First-principles data

Formula & Symmetry & Case & experiment & Functional & Remark & Result \\
\hline
ScLaRb$_2$S$_4$ & P2/m & - & - & PBEsol & - & hole mass (harmonic mean over directions) 0.613 m_e; shear modulus (Hill average) 26.38 GPa; Young's modulus (Hill average) 66.32 GPa; Poisson's ratio (Hill average) 0.257; longitudinal speed of sound in a polycrystal 4.634 km/s \\
AgMgLiTe$_2$ & I$\bar{4}$m2 & - & - & TASK & - & mean electron mass 0.22 m_e \\
Al$_2$Ti & P6$_3$/mmc & - & - & HSEsol+SOC & doubtful: the average over energy may be far from the value at the Fermi level itself, and can even change the other way & density of states within about 0.4 eV of the Fermi level 0.280 states/eV per atom \\
AgLi$_2$AsS$_4$ & I$\bar{4}$2m & (100) biaxial strain, ε = +4.5% & - & PBEsol & - & volume 20.9 Å³/atom \\
ZnMg$_3$Se$_4$ & Amm2 & - & - & r²SCAN & - & density 3.556 g/cm³; mean distance to the nearest neighbour 2.513 Å; lattice constant a 4.201 Å; lattice constant b 10.14 Å; lattice constant c 9.958 Å; mean distance from Mg to its 4 nearest neighbours 2.566 Å \\
LiGeNO & R3m & - & - & TASK & - & theoretical smallest direct gap 3.770 eV \\
IrLa$_2$Te & R$\bar{3}$m & - & - & PBEsol & - & volume 29.1 Å³/atom \\
Hf3TiCN3 & Amm2 & - & - & PBEsol & - & theoretical band gap 0.00 eV \\
PdCu4 & I4/m & +0.75% uniaxial strain along [001] & - & vdW-DF-C09 & - & density of states within about 0.2 eV of the Fermi level 0.311 states/eV per atom; energy relative to the unstrained cell 0.156 meV/atom; uniaxial stress, positive in tension 0.583 GPa \\
Rb$_2$TeBr$_4$I$_2$ & C2/m & - & - & PBEsol & without LO-TO splitting & top optical phonon 189 cm-1 \\
Au$_4$Mg$_3$Ca & P4/mmm & - & - & r²SCAN & - & volume 19.1 Å³/atom \\
diamond (C) & - & - & volume = 5.67 Å³/atom (diffraction) & PET-OMAD-S (machine-learned potential) & - & volume 5.6 Å³/atom \\